Computed values

At the LDA level, AlB2N2P in P3m1 shows a harmonic mean of the directional hole effective masses of 0.391 m_e.

At the revM11 level, Bi5Ir5Ta4 in No. 82 shows a computed band gap E_g of 5.3 eV.

According to GGA-PBEsol, Na9PTe3 in No. 221 has a heat of formation of -0.7 eV atom⁻¹.

According to MS2, Cs2KHfOF5 in I4mm has a computed E_g (direct) of 5.194 eV.

According to r²SCAN, BaBi2Si in No. 63 has an atomic volume of 31 Å3/atom.

According to r²SCAN, AlNi6Zr in No. 123 has an elastic stiffness constant C33 of 267.1 GPa, an elastic stiffness constant C44 of 121.5 GPa, a Poisson's ratio from the Hill-averaged bulk and shear moduli of 0.314, an isotropic aggregate V_P of 6.084 km/s, a polycrystalline transverse sound velocity of 3.171 km/s and an elastic Debye temperature θ_D of 463.0 K.

According to r²SCAN+D3(BJ), HfSnTe4 in C2/m has an atomic volume of 32 Å3/atom.

At the HSE level, CrMo6Ta in No. 12 (C2/m ordered phase) shows a density of states N(E) averaged over approximately E_F ± 0.4 eV of 0.396 states/eV per atom.

At the LDA level, carbon dioxide (CO2) in No. 60 (at 8 gigapascals) shows a lowest ω_opt(Γ) (< 0 if imaginary) of -82.19 cm-1.

At the PET-OMAD-S (machine-learned potential) level, Hf3P4Ti in No. 156 shows a VRH shear modulus G of 80.75 GPa, a polycrystalline Young's modulus (Hill) of 204.6 GPa, an elastic stiffness constant C11 of 209.1 GPa, an elastic stiffness constant C12 of 96.65 GPa, an elastic stiffness constant C13 of 117.2 GPa and an elastic stiffness constant C33 of 243.7 GPa.

According to PET-OMAD-S (machine-learned potential), AsLa2Sb in No. 227 has a heat of formation of -1.2 eV atom⁻¹.

According to LDA, Nb5Co2 in I4/mmm has a density of states N(E) averaged over approximately E_F ± 0.2 eV of 1.217 states/eV per atom.

At the LDA level, Cl6GaTl in No. 5 shows a median optical transition energy of 7.467 eV.

According to HSE06+D3, antimony telluride (Sb2Te3) in No. 164 (uniaxial strain ε = +1% along [1-100]) has an atomic volume of 33 Å3/atom. When unstrained Sb2Te3 (R-3m) is measured, the volume is 31.97 Å³/atom (302 K, diffraction).

According to evGW0@r²SCAN, silver cyanide (AgCN) in No. 160 (+1% biaxial strain parallel to (11-20), zero out-of-plane strain) has a computed band gap E_g of 6.3 eV.

According to LDA, Pd2Si2Sr in No. 129 has a density of states N(E) averaged over approximately E_F ± 0.2 eV of 0.458 states/eV per atom.

According to GGA-PBEsol, IrPt2Ru3Sn3Ti3 in No. 44 (uniaxial strain ε = +0.75% along [100]) (remark: doubtful: the average over energy may be far from the value at the Fermi level itself, and can even change the other way) has a density of states N(E) averaged over approximately E_F ± 0.4 eV of 0.395 states/eV per atom.

At the GGA-PBEsol level, CoSbTe in No. 31 (using the IrSbTe cell parameters) shows a density of states N(E) averaged over approximately E_F ± 0.2 eV of 0.350 states/eV per atom.

According to GGA-PBEsol, Bi2Cu4InNi5 in No. 8 has a density of 10.92 g/cm^3, an average nearest-neighbor distance ⟨d_NN⟩ of 2.589 angstrom, an a-axis length of 13.71 angstrom, a b of 3.940 angstrom, a c of 7.085 angstrom and a conventional unit-cell parameter β of 120.8 deg.

According to GGA-PBEsol, HfInTi in No. 129 has a heat of formation of 0.0 eV atom⁻¹.

According to r²SCAN, Ca4GeSe4Te in No. 87 has an atomic volume of 27 Å3/atom.

According to GGA-PBEsol, Hf2ZrSiC4 in P3m1 (P3m1 order with 10% unlike pairs) has a ΔE relative to the P3m1 ordered structure (20% unlike pairs) of 0.508 meV/atom.

At the LDA level, S3SeSnV in No. 156 shows a magnetic moment of 0.1 Bohr magnetons per atom.

At the SG4 level, Sn6Si3C in I-4m2 (at 1 GPa) shows an atomic volume of 25 Å3/atom.

According to r²SCAN+rVV10, GeMnO2 in No. 36 ((010) plane strained biaxially by -2%) has an atomic volume of 13 Å3/atom.

According to rev-vdW-DF2, tin monosulfide (SnS) in No. 11 ((001) plane strained biaxially by +1%) has a computed E_g (direct) of 0.933 eV. When unstrained SnS (alpha-SnS, orthorhombic Pnma) is measured, the smallest direct gap is 1.39 eV (single crystal, 27 K, spectroscopic ellipsometry).

At the AM05 level, Se2TaZr in No. 194 shows a computed band gap E_g of 0.0 eV.

According to MACE-MPA-0 (machine-learned potential), Ge2Bi2S5 in Cm has a heat of formation of -0.3 eV atom⁻¹.

According to PBEsol+DMFT, Au3Fe2Ge in No. 194 (using the Fe2Cu3Ge cell parameters) has a largest long-lived d-shell local moment in the paramagnetic state of 2.122 μ_B and a maximum short-time (τ = 0) d-shell moment of 2.456 μ_B.

According to WC, RbNaMnH6 in F-43m (remark: doubtful) has a harmonic mean of the directional hole effective masses of 1.779 m_e.

According to BEEF-vdW, Cd3SSe3Sn2Te in No. 8 has a CBM effective mass of 0.39 m_e.

At the sX-LDA level, Ca3PbSe4 in No. 123 shows a computed E_g (direct) of 1.366 eV.